Computed values

Formula & Symmetry & Case & expt. & Theory & Remark & Result \\
\hline
ordered PbSe0.2Te0.8 & C2/m & +3% biaxial strain in the (010) plane & - & HSE06 & - & computed smallest direct gap 1.089 eV; energy relative to the unstrained cell 14.72 meV/atom; mean in-plane stress, positive in tension 2.241 GPa \\
Al4CoCu2NiPt2 & Cm & - & - & HSE06 & - & computed band gap 0.0 eV \\
AgSiSr & P63/mmc & - & - & optB86b-vdW & - & volume 25 Å³ per atom \\
B2 CoZr & Pm-3m & - & volume = 16.09 Å³/atom (diffraction) & HSE06 & not the ground state & volume 17 Å³ per atom \\
AlAsPTl & R3m & - & - & r²SCAN & - & formation energy -0.2 eV per atom \\
NiO6P2 & C2/m & - & - & PBEsol & - & formation energy -1.8 eV per atom \\
AlB2N3 & P3m1 & +1% biaxial strain in the (11-20) plane & - & evGW0@r2SCAN & - & computed smallest direct gap 6.085 eV \\
GeHfO4 & Pmmm & - & - & PBEsol & - & lowest optical phonon at the zone centre (negative if imaginary) 61.66 cm⁻¹ \\
ordered Sr0.5Ca0.5O & P4/mmm & - & - & HSE06+BSE & - & refractive index at 589 nm with excitons 2.031 \\
Sc2PtAg & P4/mmm & - & - & PBEsol & - & volume 18 Å³ per atom \\
MgNSSc & P4/mmm & - & - & HISS & - & volume 14 Å³ per atom \\
CaCuO2 & P4/mmm & +2% uniaxial strain along [100], other dimensions held & CaCuO2 (infinite-layer, P4/mmm): highest zone-centre phonon = 573 cm⁻¹ (film, 300 K, infrared reflectivity) & HSE06 & without LO-TO splitting & highest zone-center phonon 589 cm⁻¹ \\
AlMg2O8Sc3 & R-3m & - & - & LAK & doubtful: it includes the strain energy of another functional's geometry & formation energy -3.5 eV per atom \\
Mg2O6SrTe & R-3 & - & - & HSE06 & - & computed smallest direct gap 5.327 eV \\
B2Nb4SeSn & P-6m2 & on the lattice of Nb4B2SnS & - & r²SCAN & without LO-TO splitting & highest zone-center phonon 660 cm⁻¹ \\
ordered Cs0.5Rb0.5TlHgS2 & P2 & - & - & PET-OMat-S (machine-learned potential) & - & volume 39 Å³ per atom \\
Sr2Ag & I4/mcm & - & - & rev-vdW-DF2 & - & density of states within about 0.2 eV of the Fermi level 0.845 states/eV per atom \\
PdRuZr2 & Fm-3m & - & - & WC & without LO-TO splitting & highest zone-center phonon 193 cm⁻¹ \\
LaLuO6Y2 & P3m1 & - & - & AM05 & - & computed band gap 4.0 eV \\
Au2Pd3Zr & Cmmm & - & - & optB86b-vdW & - & computed band gap 0.0 eV \\
Ti2AlN & P63/mmc & - & - & PET-OMAD-S (machine-learned potential) & - & volume 13 Å³ per atom \\
ordered ZnGe0.5Si0.5Sb0.5P1.5 & P1 & - & - & PBEsol & doubtful & static dielectric constant 15 \\
O4SiZr & I-4m2 & - & - & HSE06 & - & computed smallest direct gap 4.937 eV \\
HgGa2PbCl4 & C2/m & - & - & r²SCAN & - & electron effective mass 0.41 electron masses \\